DFT results

| Compound | Space group | System | Theory | Result | experiment |
|---|---|---|---|---|---|
| thallium indium disulfide (TlInS2) | No. 8 | - | r2SCANh | formation energy -0.71 eV per atom | - |
| KAg3Se2 | C2/m | - | r2SCAN | calculated density 5.96 g cm⁻³; energy relative to competing phases -8 meV per atom; atomization energy per atom 2.93 eV per atom | - |
| LiLuS2 | R-3m | temperature: 300 | self-consistent phonons (a learned potential corrected by PBEsol, on DFT's structure as the potential relaxed it when warm) | minimum static SCPH frequency in the superlattice at room temperature with a PBEsol-corrected potential 24 1/cm; static frequency ω of the lowest-lying unit-cell-doubling phonon at room temperature by SCPH on a PBEsol-corrected potential 35 1/cm; lowest optical phonon frequency at Γ in the static limit at room temperature from SCPH with a PBEsol-corrected interatomic potential 153 1/cm; static SCPH frequency of the lowest Γ-point optical mode (when that mode is polar) at room temperature with a PBEsol-corrected potential 153 1/cm; anharmonicity measure σ at room temperature (SCPH, PBEsol-corrected potential) 0.25; average atomic volume at room temperature calculated within SCPH on a PBEsol-corrected potential 19.09 A^3/atom | - |
| RhPb2 | No. 70 | - | r2SCAN | bulk modulus B 90 GPa | - |
| LiAcZrO4 | No. 129 | - | r2SCAN | magnetization M 0.00 μ_B/atom | - |
| PbAl2GeO6 | No. 148 | - | r2SCAN+rVV10 | formation energy -2.47 eV per atom | - |
| Cr4CoGaSi2 | No. 140 | - | r2SCAN | formation energy -0.16 eV per atom | - |
| post-perovskite calcium tin oxide | - | - | r2SCAN | average volume per atom 12.2 A^3/atom | CaSnO3 (Pm-3m): volume 10.97 Å³/atom (diffraction) |